Calculated properties

Compound  Space group  Case  Theory  Remark  Result  experiment
RhSn2  No. 64  uniaxial strain ∥ [100]: +1%  PBEsol  -  V/N 20.3 Å^3/atom  unstrained RhSn2 (I4/mcm): volume = 19.37 Å³/atom (diffraction)
FePd4Ni4  No. 12  -  EAM (force field)  -  G_VRH 47.04 GPa; Young's modulus E in the Hill approximation 128.2 GPa; Voigt-Reuss-Hill Poisson ratio ν_VRH 0.363; longitudinal wave velocity of the polycrystalline aggregate 4.632 km s⁻¹; transverse sound velocity vt of the polycrystalline aggregate 2.148 km s⁻¹; Debye characteristic temperature from elastic data 306.6 K  -
Rb3SbF6  R3  +2% biaxial strain in the (0001) plane  PBEsol+D3(BJ)  doubtful  electron effective mass 2.15 mₑ  -
ordered MgYRh2Sn0.5Si1.5  No. 1  -  HISS  -  average DOS within approximately ±0.4 eV of the Fermi level 0.329 states/eV per atom  -
La2CoAuC  No. 123  -  MACE-MPA-0 (machine-learned potential)  -  formation energy per atom -0.49 eV/atom  -
Pd12In3Sn  No. 123  -  SevenNet-l3i5 (machine-learned potential)  without LO-TO splitting  highest phonon wavenumber at q = 0 (without LO–TO splitting) 178 cm-1  -
LiC2N3  No. 63  -  rVV10  doubtful  directionally averaged hole effective mass (harmonic mean) 2.526 mₑ  -
Ta3Rh5  No. 65  -  mBEEF  -  average DOS within approximately ±0.2 eV of the Fermi level 0.725 states/eV per atom  -
Mn2Pt3Ni3  No. 8  -  r2SCAN  not the ground state  magnetic moment 1.33 μ_B/atom  -
C3H5N3O4  No. 9  at a pressure of 1.5 GPa  HSE06+D3(BJ)  -  calculated energy band gap 5.06 eV  -
Hf2Ir2Co2InSn  P-4m2  -  PET-OMat-S (machine-learned potential)  -  elastic stiffness coefficient c44 94.45 GPa; Voigt-Reuss-Hill Poisson ratio ν_VRH 0.308; longitudinal wave velocity of the polycrystalline aggregate 4.415 km s⁻¹; transverse sound velocity vt of the polycrystalline aggregate 2.324 km s⁻¹; Debye characteristic temperature from elastic data 303.6 K  -
Ti5WCo4  No. 123  -  r²SCAN-L  doubtful: it includes the strain energy of another functional's geometry  formation energy per atom -0.27 eV/atom  -
Mo7Cu  I4/mmm  on the lattice of V7Cu  r2SCAN  -  average DOS within approximately ±0.2 eV of the Fermi level 0.776 states/eV per atom  -
V2MoCrN4  No. 187  -  r2SCAN  -  a 2.768 Å; c-axis lattice parameter 10.62 Å; calculated density 7.208 g/cm³; average nearest-neighbor distance 2.067 Å  -
CuAgIrBr6  No. 146  (0001) plane strained biaxially by +2.4%  PBEsol+DMFT  -  calculated energy band gap 0.00 eV  -
PAsTe3  No. 11  -  PET-OMat-S (machine-learned potential)  -  G_VRH 10.86 GPa; Young's modulus E in the Hill approximation 28.76 GPa; Voigt-Reuss-Hill Poisson ratio ν_VRH 0.324; longitudinal wave velocity of the polycrystalline aggregate 2.744 km s⁻¹; transverse sound velocity vt of the polycrystalline aggregate 1.400 km s⁻¹; Debye characteristic temperature from elastic data 151.5 K  -
Zr2VS4Te2  No. 8  +4.5% shear, axes [010] and [001]  PBEsol+DMFT  -  calculated energy band gap 0.00 eV  -
Ca2Co3Zn  No. 166  -  SevenNet-0 (machine-learned potential)  -  lowest optical phonon frequency at Γ (imaginary shown as negative) 32.59 cm-1  -
Eu2H3F  P-3m1  -  mTASK  -  magnetic moment 2.33 μ_B/atom  -
SnS2  No. 166  (10-10) plane strained biaxially by +0.5%  PET-MAD-S 1.6+D3(BJ) (machine-learned potential)  -  strain energy per atom 0.305 meV/atom; mean in-plane stress σ∥ (positive = tensile) 0.409 GPa  -
Sc2InSbO6  R3  -  B3LYP  -  calculated smallest direct gap 3.548 eV  -
Nb4Mn3Fe  Pmmm  +1.6% biaxial strain in the (010) plane, other dimensions held  r2SCAN  -  magnetic moment 0.15 μ_B/atom  -
MoAgPt  No. 65  -  HSE06  -  V/N 15.7 Å^3/atom  -
TiPtNiMg  No. 216  -  SevenNet-0 (machine-learned potential)  -  bulk elastic modulus 149 GPa  -